{"compound": "monoclinic Pb4SSeTe2", "space_group": "C2/m, No. 12", "system": "+1.5% uniaxial deformation along [100]", "method": "PET-OMat-S (machine-learned potential)", "cell volume per atom [Å³ per atom]": 32.0}
{"compound": "hexagonal ZrWN2", "space_group": "P-6, No. 174", "system": "(0001)-plane biaxial strain: -2%", "method": "PET-OMat-S (machine-learned potential)", "cell volume per atom [Å³ per atom]": 11.6}
{"compound": "SnSi5Ge6", "space_group": "P3m1", "system": "+1.5% biaxial strain in the (0001) plane", "method": "GFN1-xTB (tight binding)", "cell volume per atom [Å³ per atom]": 24.3}
{"compound": "Cd2SSe", "space_group": "R-3m", "method": "revTPSS", "cell volume per atom [Å³ per atom]": 21.6}
{"compound": "tetragonal MnFePtNi9", "space_group": "P4mm, No. 99", "system": "(110)-plane biaxial strain: +1%", "method": "SevenNet-0 (machine-learned potential)", "cell volume per atom [Å³ per atom]": 11.5}
{"compound": "antiperovskite lithium oxychloride", "method": "PET-OMAD-S+D3(BJ) (machine-learned potential)", "cell volume per atom [Å³ per atom]": 10.8}
{"compound": "tetragonal Fe2Pt2Ni", "space_group": "I4mm, No. 107", "method": "GGA-PBEsol", "cell volume per atom [Å³ per atom]": 12.7}
{"compound": "ScCu2InO4", "space_group": "P-3m1", "system": "+2% uniaxial strain along [1-100]", "method": "GGA-PBE", "cell volume per atom [Å³ per atom]": 13.8}
{"compound": "tetragonal Rb2Sn2O5", "space_group": "P4/mmm, No. 123", "method": "GGA-PBE", "cell volume per atom [Å³ per atom]": 17.0}
{"compound": "cubic GeTe", "space_group": "Fm-3m", "method": "r2SCAN meta-GGA", "cell volume per atom [Å³ per atom]": 26.7, "measured": "volume 27.16 Å³/atom (diffraction)"}
{"compound": "Mo3CrN4", "space_group": "P-3m1", "system": "+0.8% uniaxial strain along [1-100]", "method": "MACE-MPA-0 (machine-learned potential)", "cell volume per atom [Å³ per atom]": 9.7}
{"compound": "BaSrF2Cl2", "space_group": "Imma", "system": "-0.75% uniaxial strain along [001]", "method": "GGA-PBE", "cell volume per atom [Å³ per atom]": 22.4}
{"compound": "tetragonal Li4WO4", "space_group": "I4/mmm, No. 139", "method": "MACE-MPA-0 (machine-learned potential)", "cell volume per atom [Å³ per atom]": 11.3}
{"compound": "hexagonal titanium carbide", "space_group": "P6_3mc, No. 186", "method": "GGA-PBE", "cell volume per atom [Å³ per atom]": 11.9, "measured": "TiC (Fm-3m): volume 10.13 Å³/atom (diffraction)"}
{"compound": "monoclinic V4Ni4GeSi3", "space_group": "Pm, No. 6", "method": "MACE-MPA-0 (machine-learned potential)", "cell volume per atom [Å³ per atom]": 12.4}
{"compound": "B2 ScAl", "method": "DFT-LDA", "cell volume per atom [Å³ per atom]": 18.1}
{"compound": "rhombohedral KLi6BiO6", "space_group": "R-3m, No. 166", "system": "+0.5% uniaxial deformation along [1-100]", "method": "PBE+D4", "cell volume per atom [Å³ per atom]": 11.0, "measured": "unstrained KLi6BiO6 (R-3m): volume 10.65 Å³/atom (293 K, diffraction)"}
{"compound": "HfZrO4", "space_group": "Cmmm", "system": "at 8 GPa", "method": "DFT-LDA", "cell volume per atom [Å³ per atom]": 11.8}
{"compound": "tetragonal niobium arsenide", "space_group": "I4_1md, No. 109", "method": "GGA-PBEsol", "cell volume per atom [Å³ per atom]": 17.2, "measured": "volume 17.39 Å³/atom (diffraction)"}
{"compound": "PtNiGeSi", "space_group": "Pm", "method": "SevenNet-0 (machine-learned potential)", "cell volume per atom [Å³ per atom]": 14.5}
{"compound": "Zn5S3SeTe", "space_group": "Imm2", "method": "vdW-DF-cx", "cell volume per atom [Å³ per atom]": 22.3}
{"compound": "rhombohedral Al4HfZrC5", "space_group": "R3m, No. 160", "system": "(0001)-plane biaxial strain: -1.2%", "method": "PET-OMat-S (machine-learned potential)", "cell volume per atom [Å³ per atom]": 11.8}
{"compound": "CsCl-type AuZn", "method": "WC", "cell volume per atom [Å³ per atom]": 15.5, "measured": "volume 15.58 Å³/atom (diffraction)"}
{"compound": "cubic NaMoS3", "space_group": "Pm-3m, No. 221", "system": "at a pressure of 1.5 GPa", "method": "DFT-LDA", "cell volume per atom [Å³ per atom]": 19.9}
{"compound": "cubic RuSi2", "space_group": "Fm-3m, No. 225", "method": "SCAN", "cell volume per atom [Å³ per atom]": 14.8}
{"compound": "ScAlN2", "space_group": "C2/m", "system": "-1.6% biaxial strain in the (010) plane", "method": "GGA-PBE", "cell volume per atom [Å³ per atom]": 9.9}
{"compound": "rock-salt lanthanum arsenide", "system": "(001)-plane biaxial strain: -1%", "method": "GGA-PBEsol", "cell volume per atom [Å³ per atom]": 28.1, "measured": "unstrained LaAs (Fm-3m): volume 29.09 Å³/atom (diffraction)"}
{"compound": "orthorhombic Li4BaMgSi2", "space_group": "Pmm2, No. 25", "system": "(100)-plane biaxial strain: -3.6%", "method": "GGA-PBEsol", "cell volume per atom [Å³ per atom]": 19.3}
{"compound": "TiO2(B)", "space_group": "C2/m", "system": "+2.4% uniaxial strain along [001]", "method": "Buckingham (force field)", "cell volume per atom [Å³ per atom]": 12.0, "measured": "unstrained TiO2 (P42/mnm): volume 10.41 Å³/atom (diffraction)"}
{"compound": "orthorhombic Sn2SSe", "space_group": "Pmm2, No. 25", "method": "PET-OMat-S (machine-learned potential)", "cell volume per atom [Å³ per atom]": 26.8}
{"compound": "orthorhombic GaVS4", "space_group": "Cmmm, No. 65", "system": "at a pressure of 6 GPa", "method": "GGA-PBEsol", "cell volume per atom [Å³ per atom]": 17.2}
{"compound": "Sn2Se3Te", "space_group": "P-3m1", "method": "r2SCAN+D3(BJ)", "cell volume per atom [Å³ per atom]": 27.8}